DFT results

We ran PBE+D3(BJ) on AgO₄I (#121) (remark: doubtful: the gap is so narrow that the bands may be crossed or inverted) and found that its calculated min. direct gap is 0.708 eV. We ran GFN1-xTB (tight binding) on W2Mo2S3Se5 (Pm) and found that its calculated min. direct gap is 1.483 eV. When Ca₃NAs (#62) is calculated with PW91, the calculated min. direct gap is 0.909 eV. We ran DFT (PBE) on Cs₄HFBr₂ (#65) and found that its calculated min. direct gap is 3.436 eV. We ran GW (G0W0@PBE) on zinc blende ZnS and found that its calculated min. direct gap is 3.287 eV. In the lab, it shows a band gap of 3.67 eV (zinc-blende, 298 K, direct, optical absorption). When BiPbO₂Cl (#63) (biaxially strained by -3% in the (100) plane, cell otherwise fixed) is calculated with HSE06@PBE, the calculated min. direct gap is 2.837 eV. Measurements on BiPbO2Cl (Cmcm) find an optical gap of 2.45 eV (at an unstated temperature, by diffuse reflectance, on a powder). We ran HSE06@PBE on TaBiSn₂O₆ (#25) (lattice fixed to that of Pb₂BiTaO₆) and found that its calculated min. direct gap is 2.702 eV. When Ti₂SnSrO₆ (#121) is calculated with HSE06 hybrid DFT, the calculated min. direct gap is 2.425 eV. We ran DFT (PBEsol) on a two-dimensional crystal of AlBAs₂ (lattice fixed to that of AlBP₂) and found that its calculated min. direct gap is 1.481 eV. We ran HSE06+D3(BJ) on příbramite (copper antimony diselenide) (#62) ((010)-plane biaxial strain: -2%) and found that its calculated min. direct gap is 1.247 eV. We ran HSE06+D3(BJ)-ATM on Rh2O3(II)-type gallium sesquioxide and found that its calculated min. direct gap is 4.378 eV. In the lab, Ga2O3 (β, C2/m) shows a smallest direct gap of 4.9 eV (ARPES). We ran DFT (PBEsol) on GePbO₂ (#99) (at 3 GPa) and found that its calculated min. direct gap is 1.596 eV. When ZnMgSe₂ (#8) (ε_[001] = -2.4%, uniaxial) is calculated with DFT-LDA, the calculated min. direct gap is 1.575 eV. When α-tungstia (#129) (biaxially strained by -1.5% in the (100) plane, cell otherwise fixed) is calculated with PBE0@PBE, the calculated min. direct gap is 2.855 eV. When unstrained WO3 (P21/c) is measured, the smallest direct gap is 3.5 eV (direct optical gap, photoelectrochemical). We ran PBE0@PBE on yttrium orthotantalate (#4) (shear strain of +2.25% between the [001] and [010] directions) and found that its calculated min. direct gap is 5.940 eV. When unstrained YTaO4 (C2/c) is measured, the optical gap is 5.0 eV (single crystal, absorption edge from Tauc plots of polarized transmittance). When Mg3ZnO4 (C2/m) (-1.2% biaxial strain in the (001) plane) is calculated with vdW-DF-C09, the calculated min. direct gap is 3.751 eV.